Calculated properties

* Pb₃SnSe₄ in #65: DFT (PBEsol) volume 27.9 Å³/atom
* CdZnSe₂ in #8, (001) in-plane biaxial strain of -0.8%: DFT (PBEsol) volume 25.0 Å³/atom
* NiCuAl₆ in #187, at a pressure of 6 GPa: EAM (force field) volume 15.1 Å³/atom
* CoGa3 in P42/mnm, -2% uniaxial strain along [100]: DFT (PBE) volume 15.8 Å³/atom; vs experimental value: unstrained CoGa3 (P42/mnm): volume 15.60 Å³/atom (diffraction)
* In₂SeS in #8: PBE+D3(BJ) volume 24.6 Å³/atom
* Chevrel-phase Mo₆PbS₈: DFT (PBE) volume 19.2 Å³/atom; vs experimental value: volume 18.63 Å³/atom (diffraction)
* Fe₉Pt₂Co in #123: DFT (PBE) volume 12.6 Å³/atom
* HfTa₃Si₄ in #25: DFT (PBE) volume 16.5 Å³/atom
* InSn in #194, (112̄0) in-plane biaxial strain of +1%: PBE+D3(BJ) volume 29.3 Å³/atom
* Ti₄Co₇Ge₆ in #229, at a pressure of 6 GPa: DFT (PBE) volume 12.8 Å³/atom
* SnIn₂S₂Te₂ in #119: DFT (PBE) volume 28.3 Å³/atom
* paraelectric lithium niobate: WC volume 10.7 Å³/atom; vs experimental value: volume 10.29 Å³/atom (diffraction)